## monoclinic ordered SnS1.25Se0.75 (Pm)
HSE results
theoretical smallest direct gap: 1.766 eV
observed: SnS1.25Se0.75 (alloy, P-3m1): optical gap = 1.71 eV (300 K, piezoreflectance)

## HfZr3Se8 (P-3m1)
GLLB-SC results
theoretical smallest direct gap: 0.813 eV

## HfO2 (P42/nmc), (100) surface, 8.8 Å film
MS2 results
theoretical smallest direct gap: 3.526 eV
observed: bulk HfO2 (phase not stated): smallest direct gap = 5.9 eV

## B2 KCl (Pm-3m)
HSE06@PBE results
theoretical smallest direct gap: 6.307 eV
observed: KCl (NaCl structure, Fm-3m): band gap = 8.5 eV (approximate value)

## α-quartz silicon(IV) oxide
LDA results
theoretical smallest direct gap: 6.249 eV
observed: SiO2 (P42/mnm): optical gap = 8.75 eV (single crystal, 290 K, optical absorption threshold)

## Ga3PAs2 (P3m1), (11-20) surface, 7.9 Å film
PBE0@PBE results
theoretical smallest direct gap: 2.861 eV

## cubic caesium chloride (CsCl) (Pm-3m), (110) facet, 11.2 Å thick film
HSE06@PBE results
theoretical smallest direct gap: 5.710 eV
observed: bulk CsCl (Pm-3m): band gap = 8.3 eV

## cubic cesium silicofluoride (Cs2SiF6) (Fm-3m), (110) facet, 6.3 Å thick film
r²SCAN+rVV10 results
theoretical smallest direct gap: 7.408 eV

## zinc-blende tantalum(IV) carbide(110) surface, 6.8 Å thick film
r²SCAN+SOC results
theoretical smallest direct gap: 0.274 eV

## orthorhombic B2 In1 Sb3(100) surface (Imm2), 7.9 Å thick film
GGA-PBE results
theoretical smallest direct gap: 0.278 eV

## monoclinic ordered In0.75Ga0.25Sb(010) surface (Cm), 4.6 Å thick film
GGA-PBE results
theoretical smallest direct gap: 1.295 eV

## ZB gallium monoarsenide(110) surface, 18.4 Å thick film
PBE+D3(BJ) results
theoretical smallest direct gap: 0.851 eV
observed: bulk GaAs (F-43m): band gap = 1.42 eV (300 K)

## ZnP2 (P41212)
HSE06@PBE results
theoretical smallest direct gap: 2.258 eV
observed: smallest direct gap = 2.46 eV (at an unstated temperature)

## 2H-tungsten(IV) sulfide (P6_3/mmc), two-dimensional (2D) nanosheet, number of layers: 1
LDA results
theoretical smallest direct gap: 1.931 eV
observed: bulk WS2 (P63/mmc): smallest direct gap = 1.98 eV (300 K, A exciton transition energy, exciton binding not added)

## Al4P2AsSb (Cm)
HSE06@PBE results
theoretical smallest direct gap: 1.525 eV

## CuPt-ordered Ga2PAs (R3m), (11-20) surface, 3.9 Å film
PBE0@PBE results
theoretical smallest direct gap: 3.329 eV
observed: GaP0.5As0.5 (alloy, F-43m): smallest direct gap = 2.04 eV (polycrystal, 1e+17 carriers per cm³, 300 K, electroreflectance)